Calculated properties

Compound	Space group	Case	Theory	Remark	Result	lab value
AgTlSe	#62	same cell size and shape as AgTlTe	DFT-r2SCAN	-	Hill shear modulus 12.37 GPa; VRH-averaged elastic modulus E 31.77 GPa; VRH Poisson's ratio 0.284; longitudinal wave velocity of the polycrystalline aggregate 2.323 km s⁻¹; speed of sound (shear waves, polycrystal) 1.276 km s⁻¹; Debye characteristic temperature from elastic data 138.7 K	-
SnCO4	#9	under biaxial strain of -1% in the (001) plane	PET-MAD-S 1.6+D3(BJ) (machine-learned potential)	-	V/N 12 Å3/atom	-
yttrium niobate	#65	P = 2.5 GPa	DFT-PBEsol	-	direction-averaged hole mass m_h (harmonic mean) 2.134 m0	-
Ga2CS	#156	-	revPBE	doubtful: it includes the strain energy of another functional's geometry	E_f 0.0 eV atom⁻¹	-
Sc2Se2Te	-	two-dimensional structure	HSEsol	-	computed energy band gap 1.7 eV	-
ScTi6Nb	P-6m2	+4.5% shear strain between [1-100] and [0001]	DFT-PBE	-	mean density of states in a window of roughly ±0.2 eV centred on E_F 1.125 states/eV per atom	-
ordered LiIn0.5Al0.5Te2	#82	-	DFT-PBEsol	-	computed minimum vertical band gap 1.855 eV	-
Sn5Ge	Cm	+3.6% biaxial strain in the (010) plane, other dimensions held	GFN1-xTB (tight binding)	-	E_strained − E_unstrained 31.81 meV/atom; average in-plane normal stress (+ tensile, − compressive) 4.062 GPa	-
Nb4CN3	#25	-	DFT-PBE	-	V/N 11 Å3/atom	-
Zr3Al3C5	#194	-	DFT-PBEsol	-	V/N 12 Å3/atom	-
vacancy-ordered double perovskite cesium hexachloroplumbate(IV)	#225	P = 6 GPa	GLLB-SC	-	computed energy band gap 2.2 eV	-
ordered Cd0.5Zn0.5S	#115	under biaxial strain of +1% in the (110) plane	WC	-	computed energy band gap 1.1 eV	-
Pt3SeS5	-	sheet, +1.5% biaxial strain in its plane	DFT-PBE	doubtful	EA 4.7 eV	-
Ba2CuMoSe6	#87	-	PET-OMat-S (machine-learned potential)	-	lowest zone-centre optic mode frequency (negative when imaginary) -61.12 cm-1	-
KH3F4	#167	+3% [1-100] uniaxial strain	DFT (LDA)	doubtful: it relaxed to a cell whose proportions differ from the given one's by over 8%	E_strained − E_unstrained 1.435 meV/atom; uniaxial stress σ (positive in tension) 1.563 GPa	-
CsBa2Br5	I4/mcm	-	PET-OMAD-S (machine-learned potential)	-	incompressibility 13 GPa	-
WMoTe4	-	sheet, +6% uniaxial strain along a shortest lattice vector, other dimensions held	DFT-PBE	-	CBM effective mass 0.38 m0	-
BaAuInAs2	P3m1	-	DFT-r2SCAN	doubtful: it includes the strain energy of another functional's geometry	E_f -0.7 eV atom⁻¹	-
WC-type HfS	P-6m2	-	revPBE	doubtful	mean density of states in a window of roughly ±0.2 eV centred on E_F 0.067 states/eV per atom	-
GeSiO4	Cmmm	on the lattice of SnSiO4	DFT-PBEsol	doubtful	ε(0) 25	-
ruthenium monosilicide	#225	P = 4.5 GPa	DFT (LDA)	doubtful	mean density of states in a window of roughly ±0.2 eV centred on E_F 0.274 states/eV per atom; mean magnitude of the group velocity on the Fermi surface 3.241 10⁵ m/s	-
ordered Zn0.5Cd0.5SiO3	#8	under biaxial strain of +1.5% in the (010) plane	DFT-PBEsol	-	maximum distance from Zn to its first-shell neighbors 2.003 Å; out-of-plane strain normal to (010) -0.890 %	-
Ni	Fm-3m	-	DFT (LDA)	-	elastic constant C12 212.7 GPa; elastic constant C44 159.4 GPa; largest local magnetic moment (spin contribution) 0.573 μB; VRH Poisson's ratio 0.309; longitudinal wave velocity of the polycrystalline aggregate 6.460 km s⁻¹; speed of sound (shear waves, polycrystal) 3.394 km s⁻¹	C12 147.3 GPa (cubic, single crystal, 298 K), C44 124.2 GPa (single crystal, 298 K), ordered moment 0.62 μB (for Ni, neutron scattering), Poisson's ratio 0.3 (annealed), longitudinal speed of sound 5630 m/s (from measured elastic properties), transverse speed of sound 3000 m/s (298 K)
Sr2ZnN2	I4/mmm	+2% biaxial strain in the (001) plane	optB88-vdW	-	E_strained − E_unstrained 6.345 meV/atom; average in-plane normal stress (+ tensile, − compressive) 2.609 GPa	-